First-principles data

monoclinic MoTe₄Ti (P2/m) | DFT (PBE) | theoretical band gap 0.0 eV
tetragonal Co₄NiSi₁₀ (I4/m), ε_biax = -0.75% in the (001) plane | DFT (PBE) | theoretical band gap 0.0 eV
trigonal Bi₂LaLi₃ (P3̄m1), ε_biax = -2% in the (0001) plane | r2SCAN0 | theoretical band gap 1.0 eV
orthorhombic ordered Si₀.₅Ge₀.₅ (Pmma), [001] axis strained by -2.4%, remaining dimensions unchanged | HSE06 hybrid DFT | theoretical band gap 0.8 eV; vs measured: Si0.5Ge0.5 (alloy, amorphous): optical gap 1.43 eV (film, hydrogenated a-Si,Ge:H, about 50 at.% Ge, magnetron sputtered, Tauc plot)
rhombohedral Li₂NbO₆Ta (R3), (0001) biaxial strain, ε∥ = +2.25%, ε⊥ = 0 | HSE06@PBE | theoretical band gap 5.4 eV
Ge2SbGaTe5 (P3m1) | HSEsol | theoretical band gap 0.0 eV
orthorhombic ReW₃ (Immm), ε_[010] = +0.8%, uniaxial | DFT (PBEsol) | theoretical band gap 0.0 eV; vs measured: unstrained ReW3 (A15, Pm-3n): band gap 0 eV (a metal, no gap)
Zr2Mo2InTe8 (Imm2), +1% biaxial strain in the (001) plane | DFT (PBEsol) | theoretical band gap 0.0 eV
tetragonal Hf₂N₅W₃ (I4/mmm) | rSCAN | theoretical band gap 0.0 eV
hexagonal ordered Sc₀.₇₅Ga₀.₂₅N (P6₃mc), fixed In₃GaN₄ cell | DFT (PBE) | theoretical band gap 2.2 eV
tetragonal ordered Mg₀.₅Zn₀.₅O (P4/mmm), ε_biax = -1.5% in the (100) plane | HSE06@PBE | theoretical band gap 3.3 eV; vs measured: Mg0.5Zn0.5O (alloy): band gap 4.5 eV (film)
D022 VPd3 (I4/mmm) | r2SCAN meta-GGA | theoretical band gap 0.0 eV
tetragonal ordered Sn₀.₀₆₂₅Si₀.₄₃₇₅Ge₀.₅ (P4̄m2), +4.5% shear deformation between [001] and [100] | DFT (PBEsol) (remark: doubtful: the gap is so narrow that the bands may be crossed or inverted) | theoretical band gap 0.1 eV
Ta3Nb3V2N8 (P3m1), -3% uniaxial strain along [11-20] | r2SCAN meta-GGA | theoretical band gap 0.0 eV
cubic AuMgPbY (F4̄3m), ε_biax = +1% in the (001) plane | revPBE | theoretical band gap 0.0 eV
orthorhombic IrPdSi₂ (Pmn2₁) | DFT (PBEsol) | theoretical band gap 0.0 eV
hexagonal O₂Si (P6₂22), +1.2% shear deformation between [0001] and [112̄0] | HSE06@PBE | theoretical band gap 7.4 eV; vs measured: unstrained O2Si (amorphous, fused silica): band gap 9.0 eV (298 K)
cubic AlN (Fm3̄m), pressure: 3 GPa | DFT (PBEsol) | theoretical band gap 4.5 eV; vs measured: AlN (wurtzite, P63mc) at ambient pressure: band gap 6.2 eV (298 K)
Pt4SSeTe6 (Pm) | rev-vdW-DF2 | theoretical band gap 0.0 eV
AlP2N3 (Fmm2) | LAK | theoretical band gap 0.0 eV
BiSbTe₃, free-standing 2D crystal, in-plane εxx = εyy = +1.5% | DFT (PBEsol) | theoretical band gap 0.6 eV
trigonal CdMgSSe (P3m1) | DFT (PBE) | theoretical band gap 1.3 eV
orthorhombic Hg₂SeTe₄Zn₃ (Imm2), ε_biax = -1.5% in the (001) plane | DFT-LDA | theoretical band gap 0.0 eV
tetragonal O₂PbZn (P4mm), [100] axis strained by +2%, remaining dimensions unchanged | HSE06@PBE | theoretical band gap 2.9 eV
trigonal HfSSe₃Sn (P3m1) | PBE0 | theoretical band gap 1.8 eV
cubic MoO₂ (Fm3̄m), fixed RhO₂ cell | DFT (PBEsol) (remark: doubtful: the gap is so narrow that the bands may be crossed or inverted) | theoretical band gap 0.1 eV
beta-GaSe (P6₃/mmc) | PBE+D3 | theoretical band gap 0.8 eV; vs measured: band gap 2.0 eV
monoclinic AlAs₅Ga₆P₂ (Cm), [100] axis strained by +1%, remaining dimensions unchanged | DFT (PBEsol) | theoretical band gap 0.6 eV
monoclinic Cs₄S₅V₂ (Cm) | optB88-vdW | theoretical band gap 0.0 eV
tetragonal BiLaOS₂ | HSE06@PBE | theoretical band gap 1.3 eV; vs measured: band gap 1.1 eV (layered BiS2-type, ceramic, 300 K, ultraviolet photoemission)
chalcopyrite P₂SiZn (I4̄2d) | HSE06@PBE | theoretical band gap 2.0 eV; vs measured: band gap 2.1 eV (chalcopyrite, earlier experiments on single crystals)
rhombohedral AgNi (R3̄m), fixed NiCu cell | r2SCAN meta-GGA | theoretical band gap 0.0 eV